DFT results

Q: What does DFT (PBEsol) give for B2 cobalt monoaluminide (space group #221) (external pressure of 6 GPa)?
A: The unit-cell parameter a is 2.795 Å, the mass density is 6.533 g/cm^3, the mean NN distance is 2.421 Å, the minimum first-shell coordination distance d_min of Al is 2.421 Å, the first-shell Al bond distance (max.) is 2.421 Å and the relative change in volume ΔV/V0 is -2.803 %.
In experiments on CoAl (Pm-3m) at ambient pressure, a = 2.86 Å. In experiments on CoAl (B2, Pm-3m) at ambient pressure, the density is 6.14 g/cm³ (from lattice parameters).

Task: estimate the DFT (PBEsol) result for MgO (space group Fm-3m) (at 6 GPa).
Answer: unit-cell parameter a 4.162 Å, mass density 3.714 g/cm^3, mean NN distance 2.081 Å, minimum first-shell coordination distance d_min of Mg 2.081 Å, first-shell Mg bond distance (max.) 2.081 Å and relative change in volume ΔV/V0 -3.460 %
When MgO (periclase, Fm-3m) at ambient pressure is measured, the density is 3.58 g/cm³ (298 K). When MgO (rock salt, Fm-3m) at ambient pressure is measured, a = 4.211 Å.